Computed values

compound  symmetry  system  functional  remark  result  measured
Hg₆S₅Se  P4̄m2  -  PBEsol  -  bulk elastic modulus 59 GPa  -
Hg₂Zn₃SeTe₄  Imm2  -  HSEsol  -  calculated minimum direct band gap 0.931 eV  -
Y₃Pt₂Ga₉  Immm  under biaxial strain of +1% in the (100) plane  PET-MAD-S 1.6 (machine-learned potential)  doubtful: the cell isn't fully relaxed  total energy per atom referenced to zero strain -17.47 meV per atom; average of the two in-plane principal stresses (tension taken as positive) 1.827 GPa  -
Zr₆PdZn  Pm3̄  -  SevenNet-0 (machine-learned potential)  -  frequency of the lowest Γ-point optical mode (negative values denote imaginary frequencies) 45.67 cm^-1  -
SnSi3C2Ge2  P3m1  -  PET-OMat-S (machine-learned potential)  without LO-TO splitting  highest optical phonon frequency at Γ 762 cm^-1  -
TiO₂-B  -  under biaxial strain of +1.6% in the (001) plane  PBE  -  maximum distance from O to its first-shell neighbors 2.167 angstrom; perpendicular strain ε⊥ along the (001) normal -1.273 %  -
SnGe3S4  Pm  -  GW (G0W0@PBEsol)  -  calculated VBM–CBM gap 1.2 eV  Ge0.75Sn0.25S (Pnma): band gap = 1.4 eV (nanostructure, diffuse reflectance)
Ni₂PAs  Amm2  50% unlike-species pairs, Amm2 ordering  PBEsol  -  D_calc 7.122 g/cm³; average distance from each atom to its closest neighbor 2.323 angstrom; a 4.910 angstrom; unit-cell parameter b 3.490 angstrom; c-axis lattice parameter 18.23 angstrom  -
Sn₆C₅  C2/m  -  PBEsol  -  volume 15 Å3/atom  -
ZrNbRu₂Si₂  Pm  under biaxial strain of +1% in the (010) plane  PET-OMat-S (machine-learned potential)  -  volume 16 Å3/atom  -
SiGe₇  Cm  -  LDA  -  D(E) averaged from about 0.2 eV below to about 0.2 eV above EF 0.031 states/eV per atom  -
monoclinic WP₂  -  -  PBEsol  doubtful: it includes the strain energy of another functional's geometry  formation energy -0.5 eV atom⁻¹  -
AlIn3As4  P-43m  +3% shear strain between [110] and [001]  LDA  -  total energy per atom referenced to zero strain 2.994 meV per atom; shearing stress 1.214 GPa  -
WMo  Ama2  -  PBE  -  D(E) averaged from about 0.2 eV below to about 0.2 eV above EF 0.489 states/eV per atom  -
Nb6TlIn  Pm-3  on the lattice of Nb6CdIn  PBE  -  D(E) averaged from about 0.2 eV below to about 0.2 eV above EF 1.463 states/eV per atom  -
TiS₂  P3̄m1  under biaxial strain of -2.4% in the (0001) plane  LDA (VWN)  -  D(E) averaged from about 0.2 eV below to about 0.2 eV above EF 0.243 states/eV per atom; average band velocity magnitude at EF 4.205 10⁵ m/s  -
Ti₃C₂Si  P6₃/mmc  under biaxial strain of +1.6% in the (0001) plane  MACE-MPA-0 (machine-learned potential)  -  total energy per atom referenced to zero strain 8.497 meV per atom; average of the two in-plane principal stresses (tension taken as positive) 6.816 GPa  -
SnGeSi₂O₈  Pmmm  -  rigid-ion Morse (force field)  without LO-TO splitting  highest optical phonon frequency at Γ 999 cm^-1  -
orthorhombic MgGeN₂  -  under biaxial strain of -2.25% in the (001) plane  PET-OMAD-S (machine-learned potential)  -  total energy per atom referenced to zero strain 12.66 meV per atom; average of the two in-plane principal stresses (tension taken as positive) -7.941 GPa  -
LaTaTe  P4/nmm  at a pressure of 4 GPa  PBE  -  a 3.963 angstrom; c-axis lattice parameter 10.56 angstrom; D_calc 8.964 g/cm³; average distance from each atom to its closest neighbor 3.019 angstrom; shortest La–X distance (X in the first shell) 3.128 angstrom; maximum distance from La to its first-shell neighbors 3.963 angstrom  -
GeSSe  -  freestanding sheet, ε_biax = +1% in plane  PBE  -  total energy per atom referenced to zero strain 1.725 meV per atom; average in-plane stress (tensile positive) 0.969 N/m  -
TaWN₂  Pmm2  -  PET-OMat-S (machine-learned potential)  -  frequency of the lowest Γ-point optical mode (negative values denote imaginary frequencies) 142.2 cm^-1  -
Zn₃S₂Se  P3m1  -  Stillinger-Weber (force field)  -  frequency of the lowest Γ-point optical mode (negative values denote imaginary frequencies) 78.95 cm^-1  -
Rh₃Se₈  R3̄  -  PW91  -  D(E) averaged from about 0.4 eV below to about 0.4 eV above EF 0.287 states/eV per atom  -
In₂AlN₃  P3̄m1  at a pressure of 2 GPa  HSE06@PBE  -  calculated minimum direct band gap 2.019 eV  -
PbTiO₃  Pm3̄m  using the PbSnO₃ cell parameters  LDA  without LO-TO splitting  highest optical phonon frequency at Γ 410 cm^-1  unstrained PbTiO3 (tetragonal perovskite, P4mm): highest zone-centre phonon = 626.8 cm⁻¹ (ceramic, 300 K, unpolarised Raman)
Pd3Pt3GeSi2  P-6  -  RPBE  -  D(E) averaged from about 0.2 eV below to about 0.2 eV above EF 0.186 states/eV per atom  -
BaCaHf₂O₆  P4/mmm  using the BaCaTi₂O₆ cell parameters  AM05  -  calculated VBM–CBM gap 3.7 eV  -
Cd₅ZnP₂BiAs  Amm2  under biaxial strain of -1.5% in the (001) plane  PBEsol  doubtful  D(E) averaged from about 0.2 eV below to about 0.2 eV above EF 0.089 states/eV per atom  -
NaSbO₂  R3̄m  -  PBEsol  -  volume 14 Å3/atom  -
In₄Al₂P₅As  Pm  using the In₄Ga₂P₅As cell parameters  PBE  -  mh* (harmonic average over directions) 0.371 mₑ  -
GdLaRu4Si4  Cmmm  -  MACE-MPA-0 (machine-learned potential)  -  arithmetic mean of the Voigt and Reuss shear moduli 69.91 GPa; Young's modulus E in the Hill approximation 176.9 GPa  -